## Au1 Pd1 V1 in Pmmn, No. 59, 2 + 2 superlattice
r²SCAN results
formation energy: -0.15 eV/atom

## fluorite-type CuAl2 in Fm-3m
LDA results
electronic density of states near the Fermi level (within about 0.4 eV): 0.276 states/eV per atom

## Mo1 S8 Ta2 Zr1 in Cm, No. 8
optPBE-vdW results
remark: doubtful: it includes the strain energy of another functional's geometry
formation energy: -1.18 eV/atom

## Pt3 Rb2 S2 Se2 in Cmmm, No. 65, 2 + 2 superlattice
optB88-vdW results
cell volume per atom: 25.8 Å³/atom

## BaSrFe2Co2P4 in C222, 1 + 1 superlattice
GGA-PBEsol results
cell volume per atom: 16.5 Å³/atom

## MnCuCo4Sn2 in P4/mmm, 1 + 1 superlattice
GGA-PBEsol results
bulk modulus B: 184 GPa

## C3 Cd1 Mg1 in P2/m, No. 10, 1 + 1 superlattice
WC results
electronic density of states near the Fermi level (within about 0.4 eV): 0.064 states/eV per atom

## Nb1 Ni1 Pt1 in Pmmm, No. 47, 1 + 1 superlattice
SevenNet-0 (machine-learned potential) results
bulk modulus B: 206 GPa

## tetragonal lanthanum orthovanadate in I4$_{1}$/amd, No. 141
GGA-PBEsol results
electron effective mass m*: 1.19 m₀

## Ag2 Hf1 Pd2 Rh2 Zr1 in Pmmm, No. 47, 1 + 1 superlattice
SCAN results
cell volume per atom: 15.9 Å³/atom

## Cu1 Ga2 Hf1 Ni3 Ti1 in P3m1, No. 156, 1 + 1 superlattice
PET-OMat-S (machine-learned potential) results
formation energy: -0.48 eV/atom

## As2 Sc1 Sm1 in R-3m, No. 166
LDA results
electronic density of states near the Fermi level (within about 0.4 eV): 2.367 states/eV per atom
spin polarisation of the electronic states near the Fermi level: 87.73 %
maximum local spin moment: 5.375 μ_B

## Cr2 Lu1 O8 Y1 in Pmma, No. 51, 2 + 2 superlattice
r²SCAN results
magnetic moment: 0.17 μ_B/atom

## Co1 Cr6 Rh1 in Pm-3, No. 200, 1 + 1 superlattice
MS0 results
electronic density of states near the Fermi level (within about 0.4 eV): 0.794 states/eV per atom
spin polarisation of the electronic states near the Fermi level: 18.54 %
maximum local spin moment: 1.352 μ_B

## KBrF in I4/mmm
G0W0+BSE results
lowest direct exciton binding energy: 2.517 eV
BSE refractive index at 589 nm: 1.633

## Fe2 Mg1 Nb1 in Fm-3m, No. 225
MACE-MPA-0 (machine-learned potential) results
formation energy: 0.07 eV/atom

## 1T-VTe2 in P-3m1
r²SCAN+D3(BJ) results
magnetic moment: 0.44 μ_B/atom

## SrMgCoGa2 in P4/mmm
WC results
electronic density of states near the Fermi level (within about 0.4 eV): 0.590 states/eV per atom

## elemental gallium in Cmcm, No. 63
WC results
cell volume per atom: 18.3 Å³/atom
experiment: volume = 18.68 Å³/atom (257 K, diffraction)

## ordered GeSe$_{0.5}$Te$_{0.5}$, two-dimensional structure, two layers, parallel, Se over a deeper Ge
rev-vdW-DF2 results
cell length a: 3.973 Å
mean nearest-neighbour distance: 2.698 Å
out-of-plane distance between the outermost atoms: 12.65 Å
interlayer separation d (center to center): 7.449 Å

## LuOBr, sheet, two layers, parallel, Br over Br
r²SCAN+D3(BJ) results
bilayer E$_{bind}$ per unit area: 0.180 J/m^2

## Sr6SeTeS4 in C2
PET-OMat-S (machine-learned potential) results
cell volume per atom: 30.1 Å³/atom

## Hf1 Ni2 Si2 in I4/mmm, No. 139
r²SCAN results
cell length a: 3.722 Å
unit-cell edge length c: 9.606 Å
mass density: 8.784 g cm⁻³
mean nearest-neighbour distance: 2.370 Å
mean bond length at the Hf site for 16-fold coordination: 2.955 Å

## A-type Y2O3 in P-3m1
r²SCAN results
calculated band gap: 4.69 eV
experiment: Y2O3 (Ia-3): band gap = 5.6 eV (approximate)